sX-LDA run on ordered HfSi0.25Ge0.75 (space group Pm-3m) (remark: doubtful: it includes the strain energy of another functional's geometry) finished: mixing enthalpy with respect to Fm-3m HfSi and Fm-3m HfGe = 2.340 meV/atom
LDA run on Co3Pd, (0001)-cut slab, t ≈ 8 Å, outermost Pd atoms replaced with Ni finished: total magnetic moment per atom = 1.39 μ_B/atom
vdW-DF2 run on Mg12PtIn3 (space group P4/mmm), neutral interstitial Pt (Pt_i), 32-site supercell, all Δμ = 0 relative to the elemental phases (remark: doubtful: it includes the strain energy of another functional's geometry) finished: formation enthalpy = -0.47 eV
r2SCAN run on Sr6Te5Se (space group C2/m) finished: atomic volume = 36.6 Å^3/atom
HSE06 run on ordered Cd0.25Zn0.75Se (space group Pmm2), neutral Zn-site vacancy (V_Zn) (site 1 of 2), periodic cell with 32 atoms (remark: doubtful: a hybrid seldom loses a moment, so this one has probably kept a false state from its start) finished: theoretical largest gap near EF = 2.003 eV, theoretical HOMO-LUMO energy gap ΔEHL = 0.000 eV, net μ_spin per cell = 0.000 μ_B, largest atomic spin magnetic moment = 0.000 μ_B; vs measured: Cd0.25Zn0.75Se (alloy, F-43m): band gap 2.46 eV (film, 15 K, photoluminescence)
r2SCAN run on Ta2Rh (space group I4/mcm) finished: atomic volume = 17.0 Å^3/atom
TASK run on TiSn4S5Se5, two-dimensional structure finished: theoretical largest gap near EF = 0.886 eV, theoretical HOMO-LUMO energy gap ΔEHL = 0.886 eV
AM05 run on SnSi10C (space group Pm), P substitutional on Si (P_Si) (site 10 of 10), 1/40 substitution (remark: doubtful: it includes the strain energy of another functional's geometry) finished: ΔE_sub = -0.23 eV
r2SCAN run on NaO3Cl (space group P213), Mg substituting for Na, 1 in 8 finished: ΔE_sub = 1.92 eV
SCAN run on Mg2RuH6 (space group Fm-3m), (111)-oriented surface, 11.4 Å thick film finished: ionization potential (IP) = 5.57 eV
r2SCAN run on FeB4 (space group Pnnm) finished: D(E) averaged from about 0.4 eV below to about 0.4 eV above EF = 0.332 states/eV per atom
r2SCAN+SOC run on TiPd4 (space group I4/m), (110) surface, 4.4 Å film finished: D(E) averaged from about 0.2 eV below to about 0.2 eV above EF = 0.962 states/eV per atom